Simulation summary

[HSE06 hybrid DFT] Sr2Ag3In [Cm], at 3 GPa: electronic density of states near the Fermi level (within about 0.2 eV) = 0.481 states/eV per atom
[GGA-PBEsol] Ba2YAsO6 [Fm-3m]: computed Eg = 3.28 eV
[HSE06 hybrid DFT] TaPdGe2 [P4/nmm], fixed TaCuGe2 cell: electronic density of states near the Fermi level (within about 0.2 eV) = 0.378 states/eV per atom
[rVV10] CuAlCOCl4 [P-1], -0.5% uniaxial strain along [100]: cell volume per atom = 22.8 Å³ per atom; vs expt.: unstrained CuAlCOCl4 (P-1): volume = 24.41 Å³/atom (298 K, diffraction)
[DFT-LDA] GaAlPAs [R3m], uniaxial strain ε = -3% along [0001]: computed Eg = 0.90 eV
[r2SCAN+D4] SrZnSi [P63/mmc]: electronic density of states near the Fermi level (within about 0.2 eV) = 0.175 states/eV per atom
[AM05+SOC] ZrSnSe3Te [P3m1]: electronic density of states near the Fermi level (within about 0.2 eV) = 0.214 states/eV per atom
[r2SCAN meta-GGA] HfZr3O8 [P1]: static dielectric constant ε0 = 19.4
[r2SCAN meta-GGA] Pb2GeSn [Pmm2] (remark: without LO-TO splitting): highest optical phonon frequency at Γ = 192 cm-1
[HSE06+D3(BJ)] orthorhombic bismuth sulfide, uniaxial strain ε = -1.6% along [001]: computed Eg = 1.81 eV; vs expt.: unstrained Bi2S3 (orthorhombic, Pnma): band gap = 1.3 eV
[r2SCAN meta-GGA] wolframite-type NiMoO4 [P2/c], +2% biaxial strain in the (010) plane (remark: not the ground state; without LO-TO splitting): highest optical phonon frequency at Γ = 823 cm-1; vs expt.: unstrained NiMoO4 (P2/c): highest zone-centre phonon = 852 cm⁻¹ (polycrystal, 295 K, Raman spectroscopy)
[HSE06 hybrid DFT] VAu7 [Fm-3m], fixed VRh7 cell: electronic density of states near the Fermi level (within about 0.2 eV) = 0.256 states/eV per atom, spin polarisation near the Fermi level = -3.04 %, highest spin moment of any atom = 2.649 μB
[WC] CsC2N2Br [R-3m] (remark: doubtful): effective mass of electrons = 1.33 m0
[HSEsol] Tl2Ga2AlAs5 [R3m], fixed Tl2Ga2AlSb5 cell: computed Eg = 0.00 eV
[SCAN+rVV10] Ca2CdSeO6 [R-3]: cell volume per atom = 12.0 Å³ per atom
[r2SCAN+D3(BJ)-ATM] In6GaP4As3 [R3m]: cell volume per atom = 25.8 Å³ per atom
[BEEF-vdW] LaHf3 [Cmmm]: cell volume per atom = 24.9 Å³ per atom
[r2SCAN+D3(BJ)-ATM] AgSbS2 (silver antimony sulfide) [Pnma]: direction-averaged hole mass mh (harmonic mean) = 1.338 m0
[GGA-PBEsol] ZnTiF6 (zinc hexafluorotitanate) [Fm-3m], (001) in-plane biaxial strain of +3%, no out-of-plane cell relaxation: strain energy Es = 16.35 meV/atom, direction-averaged in-plane stress σip (positive for tension) = 5.319 GPa
[HSE06 hybrid DFT] PbSnTe2 [R3m], [1-100] axis strained by +2.4%, remaining dimensions unchanged: mean nearest-neighbour distance = 3.064 Å, shortest bond length from Te to its first coordination sphere = 3.032 Å, longest Te bond length in the first coordination shell = 3.431 Å
[r2SCAN meta-GGA] Sc3Ni2Zn [P4/mmm], -1.2% biaxial strain in the (100) plane: cell volume per atom = 16.3 Å³ per atom
[r2SCAN meta-GGA] MoCu [P4/mmm]: electronic density of states near the Fermi level (within about 0.2 eV) = 0.677 states/eV per atom, average vF = 5.940 10⁵ m/s, VRH shear modulus G = 54.88 GPa, isotropic Young's modulus in the Voigt–Reuss–Hill (VRH) scheme = 151.7 GPa, C11 = 377.4 GPa, C12 = 126.7 GPa
[GGA-PBEsol] Mn2FeAl3 [P4/mmm]: cell volume per atom = 12.2 Å³ per atom
[SevenNet-l3i5 (machine-learned potential)] Nb6RuAu [Pm-3]: VRH shear modulus G = 43.69 GPa, isotropic Young's modulus in the Voigt–Reuss–Hill (VRH) scheme = 121.9 GPa, C11 = 276.1 GPa, C12 = 153.2 GPa, C44 = 34.67 GPa, νH = 0.395
[r2SCAN meta-GGA] Sc2C (discandium carbide) [Pnnm]: cell volume per atom = 17.0 Å³ per atom
[MACE-MPA-0 (machine-learned potential)] Pt4InGa3Ge4 [P-43m]: bulk modulus B = 98 GPa
[r2SCAN meta-GGA] FeCo2PdN [P4/mmm], +1.12% shear, axes [110] and [001]: mean nearest-neighbour distance = 2.052 Å, shortest bond length from N to its first coordination sphere = 1.884 Å, longest N bond length in the first coordination shell = 1.944 Å
[PET-OMAD-S (machine-learned potential)] Nb2TiSiC4 [P3m1]: VRH shear modulus G = 67.38 GPa, isotropic Young's modulus in the Voigt–Reuss–Hill (VRH) scheme = 180.4 GPa, C11 = 284.8 GPa, C12 = 131.3 GPa, C13 = 132.0 GPa, C33 = 318.8 GPa
[HSE06 hybrid DFT] NaIn3P2Te2 [P-4m2], (001) in-plane biaxial strain of -3%, no out-of-plane cell relaxation: mean nearest-neighbour distance = 2.642 Å, shortest bond length from Te to its first coordination sphere = 2.737 Å, longest Te bond length in the first coordination shell = 2.963 Å
[GGA-PBEsol] Au2Zn3 [R-3m]: cell volume per atom = 15.2 Å³ per atom
[HSE06 hybrid DFT] SrMgCuSi2 [I-4m2], fixed SrMgAuSi2 cell: computed Eg = 0.00 eV
[r2SCAN+D4] CdPO2Cl [P21/m]: direction-averaged hole mass mh (harmonic mean) = 1.254 m0